DFT results

[PBEsol+D3(BJ)] Cd2InSbO6 [No. 146]: V/N = 13 Å^3/atom
[AM05] Y2SO6 [No. 121]: V/N = 13 Å^3/atom
[r²SCAN+D3(BJ)] Hf2Sn3Se10 [P-3m1]: V/N = 26 Å^3/atom
[HSE06+D3(BJ)] La2PBr2 [P-3m1]: DOS within ~0.2 eV of EF = 0.269 states/eV per atom
[r²SCAN-L] C12H12N2Te2 [No. 2]: computed energy gap = 1.5 eV
[GGA-PBEsol] V6RuCo [No. 200]: min. optical phonon freq. at Γ (imag. as negative) = 167.8 cm^-1
[GGA-PBEsol] CoPt3 [No. 221], +2% biaxial strain in (110), no Poisson relaxation: DOS within ~0.2 eV of EF = 1.436 states/eV per atom, average vF = 3.109 10⁵ m/s, spin polarisation of the electronic states near the Fermi level = -44.59 %, largest local magnetic moment (spin contribution) = 2.098 Bohr magnetons, ⟨σ∥⟩ (tension positive) = 10.96 GPa; vs experiment: unstrained CoPt3 (Pm-3m): ordered moment 1.64 μB (for Co, polarized neutron diffraction)
[SevenNet-0 (machine-learned potential)] NiVO4 [No. 13], -0.75% strain applied along the [010] axis: V/N = 10 Å^3/atom